Benchmark for Hg2(CN2)Cl2 (P21/c)

Volume: lab: 19.75 Å³/atom (diffraction) | calculated: r²SCAN 20.38 Å³/atom